AlIn2Cu3O6 (space group C2/m) (under an applied pressure of 3 GPa) was studied in AM05, where its volume equals 12.3 Å³ per atom.
TiAl3-type Ga3Ta ((001)-plane biaxial strain: +1%) was studied in DFT (LDA), where its volume equals 15.2 Å³ per atom. In experiments on unstrained Ga3Ta (I4/mmm), the volume is 16.05 Å³/atom (diffraction).
SnPbLi2Te4 (space group I-4) was studied in PET-OMAD-S (machine-learned potential), where its volume equals 35.3 Å³ per atom.
Within GFN1-xTB (tight binding), Al3Ga3P4As2 (space group Pmm2) (uniaxial [010] strain of -1%) is found to have a volume of 22.0 Å³ per atom.
Within DFT-PBE, zinc-blende GaSb (space group F-43m) is found to have a volume of 30.0 Å³ per atom.
ZrSe2 (space group P42/nmc) was studied in DFT-PBEsol, where its volume equals 23.2 Å³ per atom.
Within rigid-ion Morse (force field), Sc2O3 (space group R3m) (uniaxial [1-100] strain of -0.5%) is found to have a volume of 12.6 Å³ per atom. As measured, unstrained Sc2O3 (Ia-3) has a volume of 11.89 Å³/atom (296 K, diffraction).
Within DFT-PBE, NiRu3Si8 (space group Pmmm) is found to have a volume of 14.6 Å³ per atom.
Na2IrO3 (space group C2/m) (-2.4% uniaxial strain along [010]) was studied in DFT-PBEsol, where its volume equals 11.1 Å³ per atom.
Within WC, Al2Cu (space group P-3m1) is found to have a volume of 14.4 Å³ per atom. In experiments on Al2Cu (I4/mcm), the volume is 14.96 Å³/atom (diffraction).
In3GaN4 (space group Pm) (+2% biaxial strain in the (001) plane) was studied in GFN1-xTB (tight binding), where its volume equals 16.5 Å³ per atom.
Within DFT-PBEsol, MnSc2Se4 (space group Fd-3m) (uniaxial [001] strain of -3%) is found to have a volume of 23.4 Å³ per atom.
PdNi6Al (space group P4/mmm) (-1.6% biaxial strain in the (001) plane) was studied in EAM (force field), where its volume equals 11.9 Å³ per atom.
Within DFT-PBEsol, SiGa (space group I-4m2) is found to have a volume of 16.5 Å³ per atom.
Within DFT-PBEsol, SnCdNa2Se4 (space group C2/m) is found to have a volume of 23.7 Å³ per atom.
Within DFT-PBE, SnGeN2 (space group I-42d) (at 8 GPa) is found to have a volume of 13.9 Å³ per atom.
ordered Al0.75In0.25 (space group Pm-3m) ((111)-plane biaxial strain: +1.5%) was studied in DFT-PBE, where its volume equals 19.4 Å³ per atom.
Within DFT-PBE, TiVC2 (space group P4/mmm) is found to have a volume of 9.5 Å³ per atom.
CrScGe2 (space group Cmcm) was studied in DFT-PBEsol, where its volume equals 17.5 Å³ per atom.
Zr2GeSiO8 (space group P3) (uniaxial [11-20] strain of -1.5%) was studied in DFT-PBEsol, where its volume equals 23.8 Å³ per atom.
Within DFT-PBEsol, RuScLa2O6 (space group P4/mmm) (under an applied pressure of 6 GPa) is found to have a volume of 12.2 Å³ per atom.
ScSbSeTe2 (space group P21/m) was studied in PBE+D3(BJ), where its volume equals 28.8 Å³ per atom.
Within DFT-PBE, TiNbSi4 (space group I4/mmm) is found to have a volume of 16.7 Å³ per atom.
MnI2 (space group C2/m) was studied in rev-vdW-DF2, where its volume equals 32.7 Å³ per atom.
Within MACE-MPA-0 (machine-learned potential), TaLi2SbO6 (space group P4/m) is found to have a volume of 11.6 Å³ per atom.
Within PBE+D3(BJ), ordered Mg0.5Zn0.5O (space group R-3m) is found to have a volume of 9.6 Å³ per atom.
Within DFT (r2SCAN), AlScLa2O6 (space group P4/mmm) is found to have a volume of 12.1 Å³ per atom.
Pd5Co9 (space group P3m1) was studied in EAM (force field), where its volume equals 12.6 Å³ per atom.
Within MACE-MPA-0 (machine-learned potential), Y2La4O9 (space group C2/m) is found to have a volume of 15.7 Å³ per atom.
Within r²SCAN+D4, ZnSe (space group P63mc) is found to have a volume of 22.5 Å³ per atom. As measured, ZnSe (F-43m) has a volume of 22.76 Å³/atom (diffraction).
Within DFT (r2SCAN), ordered Ta0.4Nb0.6N (space group C2/m) is found to have a volume of 10.8 Å³ per atom.
Within SevenNet-0 (machine-learned potential), Au (space group Im-3m) is found to have a volume of 18.3 Å³ per atom. Experiment gives Au (Fm-3m) a volume of 16.88 Å³/atom (293 K, diffraction).